First-principles data

GGA-PBE gives CrMoC (I-4m2) a V/N of 11.3 Å3/atom.

In experiments on ScAlO3 (Pnma), the bulk modulus is 218 GPa (isothermal equation of state from diffraction to 5.2 GPa). MACE-MPA-0 (machine-learned potential) predicts that scandium orthoaluminate (R32, no. 155) has a bulk modulus B of 193 GPa.

GGA-PBE predicts that CsCl-type caesium auride (Pm-3m, no. 221) has a hole effective mass (harmonic mean over directions) of 0.231 mₑ.

PBE+U gives EuInAl3 (Imma) a unit-cell parameter a of 4.487 Å, a b-axis lattice constant of 6.916 Å and a lattice parameter c of 14.38 Å.

GGA-PBE predicts that ZrSiC$_{2}$ (P3m1, no. 156) (P3m1 ordered phase, 38% dissimilar pairs) (remark: doubtful: it includes the strain energy of another functional's geometry) has a ΔE vs. P63mc order of -39.03 meV per atom.

GGA-PBE predicts that aluminum orthotantalate (P2/c, no. 13) has a relative energy E$_{rel}$ (reference: P-4m2 structure) of -204.5 meV per atom.

LDA predicts that K$_{2}$FCl (P4/mmm, no. 123) has an E$_{form}$ of -2.40 eV/atom.

HSE gives chalcostibite-type copper antimony diselenide (biaxial ε$_{∥}$ = +1.5%, (001) plane) a calculated lowest direct bandgap of 1.229 eV.

GGA-PBEsol gives Zr$_{3}$Ta$_{3}$Mo$_{2}$Si$_{4}$ (Amm2, no. 38) (shear strain of +2.4% between the [100] and [001] directions) an electronic density of states near the Fermi level (within about 0.4 eV) of 0.643 states/eV per atom, a strain-induced change in total energy of 4.100 meV per atom and a shearing stress of 3.352 GPa.

GGA-PBE predicts that W$_{3}$Ag (P2/m, no. 10) (biaxial ε$_{∥}$ = +2%, (010) plane) has a V/N of 16.8 Å3/atom.

As measured, IrGa (Pm-3m) has a volume of 13.55 Å³/atom (diffraction). rSCAN predicts that CsCl-type IrGa (Pm-3m, no. 221) has a V/N of 13.9 Å3/atom.

LDA predicts that Y$_{3}$In$_{5}$N$_{8}$ (Cmm2, no. 35) has a m$_{e}$* of 0.18 mₑ.

r²SCAN gives ordered Ba$_{0.5}$Sr$_{0.5}$PbO$_{3}$ (P4/mmm, no. 123) (remark: doubtful: it includes the strain energy of another functional's geometry) an E$_{form}$ of -1.87 eV/atom.

GGA-PBE gives V$_{2}$Se$_{8}$I (I422, no. 97) (+0.75% axial strain in the [110] direction) a mean transverse normal strain of -0.219 %.

r²SCAN predicts that Al3InN4 (Cm) (+0.75% uniaxial strain along [010]) (remark: doubtful) has a hole effective mass (harmonic mean over directions) of 1.032 mₑ.

MS2 predicts that cubic rubidium triiodoplumbate (Pm-3m, no. 221) has a V/N of 49.9 Å3/atom.